| crystal | symmetry | case | theory | remark | result | observed |
|---|---|---|---|---|---|---|
| NiO | F-43m, No. 216 | - | DFT (LDA) | - | elastic constant C<sub>12</sub> 185.5 GPa; elastic constant C<sub>44</sub> 34.26 GPa; largest atomic spin magnetic moment 0.960 μB; Poisson's ratio (Voigt–Reuss–Hill average) 0.456 | NiO (R-3m): Poisson's ratio 0.28 (single crystal, 298 K, Voigt-Reuss-Hill average of measured pseudocubic elastic constants); NiO (rock salt, Fm-3m): ordered moment 1.8 μB (for Ni, approximate) |
| Hf2ZrTiO8 | C222 | +1.5% biaxial strain in the (001) plane | PET-MAD-S 1.6+D3(BJ) (machine-learned potential) | without LO-TO splitting | highest optical phonon frequency at Γ 817 cm^-1 | - |
| B20 CoSi | P2<sub>1</sub>3, No. 198 | -1.5% uniaxial strain along [110] | DFT-PBEsol | - | ΔE vs. the undeformed cell 2.554 meV/atom | - |
| LiAuO | Fddd | -1.5% uniaxial strain along [100] | DFT-PBE | - | ΔE vs. the undeformed cell 0.735 meV/atom; uniaxial stress (tension positive) -1.179 GPa | - |
| ZnSb<sub>2</sub> | Pa-3, No. 205 | - | DFT-PBEsol | - | mean density of states in a window of roughly ±0.4 eV centred on E<sub>F</sub> 0.504 states/eV per atom | - |
| Cd<sub>2</sub>Zn<sub>2</sub>Se<sub>3</sub>Te | Pm, No. 6 | - | Stillinger-Weber (force field) | - | isotropic shear modulus μ (Hill approximation) 30.33 GPa; aggregate Young's modulus Y (VRH) 77.92 GPa | - |
| face-centered cubic Cu | - | - | DFT-PBEsol | - | mean density of states in a window of roughly ±0.2 eV centred on E<sub>F</sub> 0.296 states/eV per atom; average Fermi velocity 10.99 10⁵ m/s; isotropic shear modulus μ (Hill approximation) 58.84 GPa; aggregate Young's modulus Y (VRH) 157.8 GPa; elastic constant C<sub>11</sub> 205.7 GPa; elastic constant C<sub>12</sub> 145.7 GPa | shear modulus 44 GPa (approximate), Young's modulus 120 GPa (293 K, soft), C11 168 GPa (fcc, single crystal, 298 K), C12 125 GPa (fcc) |
| WMoS<sub>2</sub>Se<sub>2</sub> | P-6m2, No. 187 | - | MACE-MPA-0+D3(BJ) (machine-learned potential) | - | elastic constant C<sub>44</sub> 12.29 GPa | - |
| Ba<sub>3</sub>Cr<sub>2</sub>O<sub>8</sub> | R-3m, No. 166 | - | DFT (LDA) | - | largest atomic spin magnetic moment 0.707 μB | - |
| wurtzite InP | P6<sub>3</sub>mc, No. 186 | +3.6% uniaxial strain along [0001] | PBE0@PBE | - | calculated E<sub>gap</sub> 1.70 eV | InP (P63mc): band gap 1.42 eV (nanostructure, 300 K, photoluminescence) |
| Ru<sub>2</sub>Ir<sub>2</sub>Co | R3m, No. 160 | - | DFT (r2SCAN) | - | net magnetic moment μ 0.42 μB per atom | - |
| CoAgAl<sub>2</sub> | P4/mmm, No. 123 | -1.2% biaxial strain in the (001) plane | PET-OMat-S (machine-learned potential) | without LO-TO splitting | highest optical phonon frequency at Γ 323 cm^-1 | - |
| CdHgZnSe3 | Imm2 | - | Stillinger-Weber (force field) | - | atomic volume 26.1 A^3/atom | - |
| In<sub>3</sub>PAs<sub>2</sub> | C222, No. 21 | - | MACE-MPA-0 (machine-learned potential) | - | formation energy per atom -0.24 eV atom⁻¹ | - |
| rock-salt SiC | - | - | DFT-PBEsol | - | mean density of states in a window of roughly ±0.2 eV centred on E<sub>F</sub> 0.141 states/eV per atom; structural energy difference relative to the R3m form 657.2 meV/atom | - |
| beta-LiAsSe<sub>2</sub> | - | - | GW (G0W0 from PBE) | - | calculated direct band gap 1.253 eV | band gap 1.11 eV (powder) |
| Ag2Cu3NiSn2 | Pm | - | AM05 | - | mean density of states in a window of roughly ±0.2 eV centred on E<sub>F</sub> 0.341 states/eV per atom | - |
| Te-I | - | +1.5% biaxial strain in the (0001) plane | SevenNet-l3i5+D3(BJ) (machine-learned potential) | - | frequency of the lowest Γ-point optical mode (negative values denote imaginary frequencies) 56.42 cm^-1 | - |
| Cs6OCl4 | R-3c | - | DFT-PBEsol | - | cell length a 13.13 Å; c lattice constant 16.52 Å; volumetric mass density 3.861 g/cm³; average nearest-neighbor distance 3.052 Å; minimum distance from Cl to its nearest neighbors 3.387 Å; maximum first-shell bond length around chlorine 3.774 Å | a = 13.247, c = 16.58 Å (diffraction) |
| Mg<sub>2</sub>H<sub>2</sub>O<sub>3</sub> | - | isolated sheet, +1.5% biaxial strain in its plane | DFT-PBEsol | without LO-TO splitting | highest optical phonon frequency at Γ 3829 cm^-1 | - |
| fersmite (CaNb<sub>2</sub>O<sub>6</sub>) | - | +0.75% biaxial strain in the (001) plane | DFT (LDA) | - | atomic volume 12.1 A^3/atom | unstrained CaNb2O6 (Pbcn): volume 12.41 Å³/atom (diffraction) |
| LuInGa<sub>2</sub>O<sub>6</sub> | P-3m1, No. 164 | - | PET-OMat-S (machine-learned potential) | without LO-TO splitting | highest optical phonon frequency at Γ 660 cm^-1 | - |
| ScGa<sub>2</sub>AlO<sub>6</sub> | R3, No. 146 | -1.5% biaxial strain in the (0001) plane | MACE-MPA-0 (machine-learned potential) | - | ΔE vs. the undeformed cell 6.217 meV/atom; ⟨σ<sub>∥</sub>⟩ (tension positive) -6.683 GPa | - |
| MgZnO<sub>2</sub> | Cm, No. 8 | - | optB88-vdW | doubtful: it includes the strain energy of another functional's geometry | energy relative to the P3m1 ordering -0.528 meV/atom | - |
| BaSrZr2O6 | Cm | on the lattice of BaSrTi2O6 | DFT-PBEsol | - | average nearest-neighbor distance 2.108 Å; mean Zr-site bond distance (CN = 6) 1.978 Å | - |
| AuAgI<sub>2</sub> | R3m, No. 160 | - | DFT-PBEsol | - | bulk elastic modulus 39 GPa | - |
| KLaTi<sub>2</sub>O<sub>6</sub> | Amm2, No. 38 | +2.4% shear strain between [001] and [100] | DFT-PBE | - | ΔE vs. the undeformed cell 1.873 meV/atom; shearing stress (τ) 2.074 GPa | - |
| 211 MAX phase Zr<sub>2</sub>AlC | - | -3% biaxial strain in the (0001) plane | DFT (r2SCAN) | - | cell length a 3.219 Å; c lattice constant 14.84 Å; volumetric mass density 5.522 g/cm³; average nearest-neighbor distance 2.460 Å; minimum distance from Zr to its nearest neighbors 2.263 Å; maximum first-shell bond length around zirconium 2.263 Å | unstrained Zr2AlC (P63/mmc): a = 3.323, c = 14.57 Å (powder XRD), density 5.3 g/cm³ (theoretical density from lattice parameters) |
| CdGeBr<sub>6</sub> | - | isolated sheet | DFT (LDA) | - | CBM depth below vacuum 5.54 eV | - |
| Ge<sub>3</sub>Hf<sub>3</sub>N<sub>8</sub> | P-6, No. 174 | - | DFT-PBE | - | bulk elastic modulus 139 GPa | - |
| GeSi5 | P3m1 | at 4 GPa | GFN1-xTB (tight binding) | - | frequency of the lowest Γ-point optical mode (negative values denote imaginary frequencies) 49.61 cm^-1 | - |
| Rb<sub>6</sub>Mn<sub>2</sub>O<sub>5</sub> | C2/m, No. 12 | - | PBE+U | - | net magnetic moment μ 0.00 μB per atom | - |